DFT results

* C3H5P3O8 (Cmc21): r2SCAN+D3(BJ) mean atomic volume 9.9 Å^3/atom
* SnPb2Si13 (P-42m): GFN1-xTB (tight binding) K0 72 GPa
* Sn3Ge2Si3 (P3m1): GGA-PBEsol mean atomic volume 25.7 Å^3/atom
* YMn3Ga9 (C2/m), uniaxial strain ε = +1.5% along [001]: HSE06 hybrid DFT density of states N(E) averaged over approximately EF ± 0.4 eV 0.312 states/eV per atom, spin polarization P close to the Fermi level -25.00 %, maximum atom-resolved spin moment 3.549 μ_B
* MnMoP2 (P63/mmc): DFT-LDA (remark: doubtful) spin polarization P close to the Fermi level -7.82 %
* LaFeSe3 (Pnma), no spin: HSE06 hybrid DFT calculated electronic band gap 0.00 eV
* Cu2HgGeSeS2Te (Cm), constrained to the Cu2HgSiSeS2Te lattice: r2SCAN meta-GGA elastic Debye temperature θD 228.1 K
* Rh3Zn2In (P4/mmm): GGA-PBEsol density of states N(E) averaged over approximately EF ± 0.2 eV 0.405 states/eV per atom, Hill shear modulus 83.76 GPa, modulus of elasticity (Hill average) 219.3 GPa, c11 263.6 GPa, c12 152.4 GPa, c13 154.6 GPa
* CaLa2SiO6 (R-3): MACE-MPA-0 (machine-learned potential) c44 42.97 GPa, ν_VRH 0.341, vL (polycrystal) 5.960 km/s, transverse sound velocity vt of the polycrystalline aggregate 2.929 km/s, elastic Debye temperature θD 421.0 K
* RuRh8 (I4/mmm), +1% biaxial strain parallel to (001): r2SCAN meta-GGA mean atomic volume 13.9 Å^3/atom
* H2Ca2O3 (P-3m1): rev-vdW-DF2 strong-absorption onset (α = 10 μm⁻¹) 5.000 eV, optical reflectance for 589 nm light 8.280 %, refractive index n (λ = 589 nm) 1.808, Im(ñ) at 589 nm 0.000, refractive index n (λ = 193 nm) 1.892, Im(ñ) at 193 nm 0.426
* In2AlNAs2 (Imm2): GGA-PBEsol ΔEf -0.16 eV atom⁻¹
* cubic zinc dioxide: HSE06+BSE binding energy of the lowest Q = 0 exciton 1.326 eV, energy of the lowest optically active exciton 3.208 eV, optical reflectance for 589 nm light 10.29 %, refractive index n (λ = 589 nm) 1.945
* TiPt2Al (P4/mmm), -2% biaxial strain parallel to (001): PET-MAD-S 1.6 (machine-learned potential) minimum optical phonon frequency ω_min at the Γ point (imaginary modes negative) 75.36 cm^-1
* Mg2CdPbSeTe3 (Pm): AM05 mean atomic volume 33.7 Å^3/atom
* Hf3NbRh12 (Im-3m): r2SCAN meta-GGA density of states N(E) averaged over approximately EF ± 0.4 eV 0.764 states/eV per atom
* NaBSe2 (I-42d), constrained to the AgBSe2 lattice: HSE06 hybrid DFT calculated electronic band gap 3.61 eV
* NaYbF3 (Pm-3m): r2SCAN meta-GGA D_calc 5.308 g cm⁻³, mean nearest-neighbor separation 2.325 angstrom, unit-cell parameter a 4.294 angstrom, average nearest-neighbor distance at the 12-coordinate Na site 3.036 angstrom
* GeBi2Sb2Se7 (P3m1): r2SCAN+rVV10 me* 0.16 m_0
* Cu3Sn (P63/mmc): GGA-PBEsol ΔEf -0.03 eV atom⁻¹ [experimental value: Cu3Sn (ε): formation enthalpy = -33 kJ/mol, or -0.085 eV/atom (298 K)]
* Rh2Pd2SbAs (P4mm), uniaxial strain ε = +2% along [110]: GGA-PBEsol calculated electronic band gap 0.00 eV
* HfMnRhNi (F-43m): PET-OMat-S (machine-learned potential) mean atomic volume 15.1 Å^3/atom
* Hf2PtS2Se4 (Cm): LAK (remark: doubtful) harmonic average of the effective mass of holes over crystal directions 0.453 m_0
* Os2CoGe (F-43m): PBEsol+DMFT maximum dynamically screened moment of a d shell in the paramagnetic state 1.017 μ_B, highest instantaneous on-site magnetic moment of the d electrons 1.577 μ_B, m*/m_band 2.221
* LaTa2Fe3 (P4/mmm), opposite spins on successive (100) layers: BEEF-vdW calculated electronic band gap 0.00 eV
* C20H8S2 (P21/c), under 4.5 GPa pressure: rVV10 (remark: without LO-TO splitting) highest-frequency Γ mode without LO–TO splitting 3195 cm^-1
* Hf2ZrSiO8 (P-42m), constrained to the Hf2ZrTiO8 lattice: DFT-LDA (remark: doubtful) harmonic average of the effective mass of holes over crystal directions 2.815 m_0
* Y2AsSb (P-6m2): PET-MAD-S 1.6 (machine-learned potential) K0 66 GPa
* cupric molybdate (Cmcm): r2SCAN meta-GGA mean atomic volume 12.8 Å^3/atom [experimental value: CuMoO4 (P-1): volume = 12.68 Å³/atom (diffraction)]
* Ta3SiC (Cmcm): MACE-MPA-0 (machine-learned potential) minimum optical phonon frequency ω_min at the Γ point (imaginary modes negative) 79.87 cm^-1
* ZrTa3Pt2Ge4 (Cm), +0.5% uniaxial strain along [001]: r2SCAN meta-GGA density of states N(E) averaged over approximately EF ± 0.2 eV 0.344 states/eV per atom, strain energy per atom 0.133 meV/atom, uniaxial stress (tension positive) 0.635 GPa
* Mn2V3AlS8 (R-3m): r2SCAN meta-GGA mean atomic volume 18.7 Å^3/atom